Calculated properties

## BN (space group Fmm2), +1.2% uniaxial strain along [100]
GFN1-xTB (tight binding) results
lowest q = 0 optical phonon frequency ν_opt (minus sign if imaginary): 639.6 cm-1

## tetragonal CoAgZn2 (space group P4/mmm, #123), +0.5% biaxial strain parallel to (001)
DFT (PBE) results
lowest q = 0 optical phonon frequency ν_opt (minus sign if imaginary): 92.41 cm-1

## monoclinic AlCl3 (space group C2/m, #12)
PBE+D3(BJ) results
lowest q = 0 optical phonon frequency ν_opt (minus sign if imaginary): 113.8 cm-1
relative permittivity εr (electronic contribution, averaged over directions): 3.107
static refractive index n(0) averaged over directions: 1.763
measured: refractive index = 1.56 (at 589 nm)

## orthorhombic In3AsSb2 (space group Imm2, #44), +2.25% equibiaxial strain in (001), other strain components zero
PET-OMAD-S (machine-learned potential) results
lowest q = 0 optical phonon frequency ν_opt (minus sign if imaginary): 44.87 cm-1

## cubic NaAg2 (space group Fd-3m, #227)
MACE-MPA-0 (machine-learned potential) results
lowest q = 0 optical phonon frequency ν_opt (minus sign if imaginary): 56.57 cm-1

## hexagonal ordered Ge0.5Si0.5C (space group P-6m2, #187), +0.75% biaxial strain parallel to (0001)
PBE+D3(BJ) results
lowest q = 0 optical phonon frequency ν_opt (minus sign if imaginary): 44.69 cm-1
relative permittivity εr (electronic contribution, averaged over directions): 9.387

## cubic RuNi2Pb (space group Fm-3m, #225)
PET-OMat-S (machine-learned potential) results
lowest q = 0 optical phonon frequency ν_opt (minus sign if imaginary): 116.6 cm-1

## BaSnS2 (space group P21/c), -1% uniaxial strain along [010]
r2SCAN meta-GGA results
lowest q = 0 optical phonon frequency ν_opt (minus sign if imaginary): 26.72 cm-1
relative permittivity εr (electronic contribution, averaged over directions): 6.323
static refractive index n(0) averaged over directions: 2.514

## orthorhombic ScNbH2 (space group Pmmm, #47), +3.6% biaxial strain parallel to (100)
PET-MAD-S 1.6 (machine-learned potential) results
lowest q = 0 optical phonon frequency ν_opt (minus sign if imaginary): 205.4 cm-1

## monoclinic ordered AlSe0.5S0.5 (space group Cm, #8)
PET-OMat-S+D3(BJ) (machine-learned potential) results
lowest q = 0 optical phonon frequency ν_opt (minus sign if imaginary): 62.83 cm-1

## 3R-MoS2, +0.75% shear deformation between [0001] and [11-20]
GFN1-xTB (tight binding) results
remark: doubtful: it relaxed to a cell whose proportions differ from the given one's by over 8%
lowest q = 0 optical phonon frequency ν_opt (minus sign if imaginary): 239.6 cm-1

## rhombohedral YAlO3 (space group R-3c, #167), -0.5% biaxial strain parallel to (0001)
DFT (PBEsol) results
lowest q = 0 optical phonon frequency ν_opt (minus sign if imaginary): -31.62 cm-1
relative permittivity εr (electronic contribution, averaged over directions): 4.277
static refractive index n(0) averaged over directions: 2.068
extraordinary minus ordinary refractive index: -0.045
measured: unstrained YAlO3 (Pnma): refractive index = 1.95 (single crystal, at 370 nm, Ce-activated), size of the birefringence = 0.017 (single crystal, at 589 nm); unstrained YAlO3 (orthorhombic distorted perovskite (Pbnm), Pnma): electronic permittivity = 3.7 (single crystal, along c, 300 K, spectroscopic ellipsometry)

## In4SeS3 (space group P1)
PBE+D3(BJ) results
lowest q = 0 optical phonon frequency ν_opt (minus sign if imaginary): 50.40 cm-1

## tetragonal GaSb (space group P4/mmm, #123), external pressure of 3 GPa
PET-OMAD-S (machine-learned potential) results
lowest q = 0 optical phonon frequency ν_opt (minus sign if imaginary): 65.59 cm-1

## hexagonal ordered InGa0.5Al0.5S3 (space group P-6m2, #187)
MACE-MPA-0 (machine-learned potential) results
lowest q = 0 optical phonon frequency ν_opt (minus sign if imaginary): -83.56 cm-1

## cubic perovskite KMgF3, +1% biaxial strain parallel to (110)
DFT (PBE) results
lowest q = 0 optical phonon frequency ν_opt (minus sign if imaginary): 133.6 cm-1
relative permittivity εr (electronic contribution, averaged over directions): 2.045
static refractive index n(0) averaged over directions: 1.430
measured: unstrained KMgF3 (Pm-3m): electronic permittivity = 1.85 (single crystal, infrared reflectivity at room temperature), refractive index = 1.404 (powder, at 589 nm, grain immersion)

## GaAlP2 (space group P-4m2)
DFT (PBE) results
lowest q = 0 optical phonon frequency ν_opt (minus sign if imaginary): 122.2 cm-1
relative permittivity εr (electronic contribution, averaged over directions): 9.337

## chalcopyrite CuInSe2 (space group I-42d, #122), [001] axis strained by -3%, remaining dimensions unchanged
DFT (PBE) results
lowest q = 0 optical phonon frequency ν_opt (minus sign if imaginary): 52.97 cm-1

## monoclinic InGaAlP3 (space group Cm, #8)
SevenNet-0 (machine-learned potential) results
lowest q = 0 optical phonon frequency ν_opt (minus sign if imaginary): 80.47 cm-1

## δ′-LiAl3 (space group Pm-3m, #221), +6.75% shear deformation between [001] and [110]
r2SCAN+D3(BJ)-ATM results
lowest q = 0 optical phonon frequency ν_opt (minus sign if imaginary): 210.0 cm-1

## Al4SbPAs2 (space group Pm), -3% biaxial strain in the (001) plane
PET-OMat-S (machine-learned potential) results
lowest q = 0 optical phonon frequency ν_opt (minus sign if imaginary): 46.92 cm-1

## orthorhombic ordered Sn0.5Si0.5O2 (space group Cmmm, #65), -1.5% biaxial strain parallel to (001)
DFT-LDA results
lowest q = 0 optical phonon frequency ν_opt (minus sign if imaginary): 120.3 cm-1

## monoclinic RuFeSe4 (space group P2/m, #10)
r2SCAN meta-GGA results
lowest q = 0 optical phonon frequency ν_opt (minus sign if imaginary): 140.2 cm-1

## rhombohedral Sn2PbSi (space group R3m, #160)
SevenNet-l3i5 (machine-learned potential) results
lowest q = 0 optical phonon frequency ν_opt (minus sign if imaginary): 37.28 cm-1